1. Bi₃AlS₆ in Cmc2₁, No. 36: r2SCAN+rVV10 G-modulus 20 GPa, modulus of elasticity 54 GPa
2. Ti₃NbC₄ in Cmmm, No. 65: r2SCAN G-modulus 208 GPa, modulus of elasticity 499 GPa [experiment: Ti0.75Nb0.25C (alloy, Fm-3m): Young's modulus 497 GPa (nanoindentation)]